Computed values

According to r2SCAN+U, tetragonal Ca3FeAlZr2SiO12 (space group I-42d) has a net magnetic moment μ of 0.00 Bohr magnetons per atom.

At the r2SCAN level, ZrTe4 (space group P21/m) shows a density of 5.58 g cm⁻³, a decomposition energy (negative if stable) of 13 meV atom⁻¹ and a cohesive energy per atom of 3.62 eV per atom.

According to the study of adsorption in HSE06 (starting from r2SCAN+rVV10's structures), the (10-1) surface of AgGe3Te4 (space group Pm) (remark: on one of two sides that nearly tie) has a ΔE_ads(CO) at the HSE06 level of 0.02 eV.

According to r2SCAN, monoclinic NaYMgWO6(001) surface (space group P2_1) has a VBM depth below vacuum of 5.39 eV.

At the r2SCAN+rVV10 level, cubic (NH4)2TiCl6 (space group Fm-3m) shows an enthalpy of formation of -1.08 eV per atom.

According to r2SCAN+rVV10, tetragonal Ba4SnSb4 (space group P4_2/nmc) has an average volume per atom of 41.1 Å³ per atom.

At the r2SCAN level, trigonal Mg5Zn6 (space group P3m1) shows a bulk modulus of 63 GPa.

At the r2SCAN+rVV10 level, orthorhombic CuGeAsTe (space group Pmn2_1) shows an average volume per atom of 24.0 Å³ per atom.

According to r2SCAN+rVV10, LiPtSb2 (space group P-3m1) has a calculated bandgap energy of 0.00 eV.

According to PBEsol+U+V, infinite-layer SrCuO2 (space group P4/mmm) (element: Cu) has an average Hubbard interaction ⟨U⟩ by the linear-response (LR) method of 9.81 eV, a mean linear-response V (metal–ligand) of 1.25 eV and a d character of the VBM (PBEsol+U+V) of 4 %.

According to r2SCAN, Ag2MgSnS4 (space group I-42m) (no spin) has an enthalpy of formation of -0.65 eV per atom.

At the r2SCAN level, the (130) surface of Nb3GeN (space group Cmcm) shows a WF of 3.97 eV.

According to r2SCANh, Ca8ZrTi7Te8O48 (space group P312) has a calculated bandgap energy of 4.05 eV.

According to r2SCAN, rhombohedral ThIr3(0001) surface (space group R-3m) has a specific surface energy of 1.99 J/m².

According to HSE06, LuH3 (space group P-3c1) has an enthalpy of formation of -0.65 eV per atom.

According to DD-r2SCANH with spin-orbit coupling, orthorhombic KNb3O8 (space group Cmcm) has a calculated bandgap energy of 5.28 eV. In experiments on it, the band gap is 3.7 eV (powder).

According to r2SCAN, orthorhombic Ba3Ag4As4 (space group Immm) has an average volume per atom of 24.9 Å³ per atom.

At the HSEsol level, orthorhombic HgCd2Se2S (space group Cmc2_1) shows an enthalpy of formation of -0.58 eV per atom.

At the r2SCAN+rVV10 level, orthorhombic NaPb4Se5(105) surface (space group Immm) shows a WF of 5.01 eV.

At the r2SCAN level, In5Bi2 (space group C2/m) shows an enthalpy of formation of 0.04 eV per atom.

At the r2SCAN level, YMoN2 (space group P2/c) shows a shear modulus μ of 127 GPa and a Young modulus of 316 GPa.

At the the study of adsorption in HSE06 (starting from r2SCAN+rVV10's structures) level, the (102) surface of MgBeTe2 (space group I-42d) shows a ΔE_ads(CO) at the HSE06 level of -0.64 eV.

According to HSE06, orthorhombic NaTlBaO3 (space group Cmcm) has a calculated E_g (direct) of 1.84 eV.

According to r2SCAN, Pb3(AsO4)2 (space group R-3m) has a density of 7.92 g cm⁻³, a decomposition energy (negative if stable) of 22 meV atom⁻¹ and a cohesive energy per atom of 4.27 eV per atom. In experiments on Pb3(AsO4)2 (phase not stated), the density is 7.8 g/cm³ (given as specific gravity).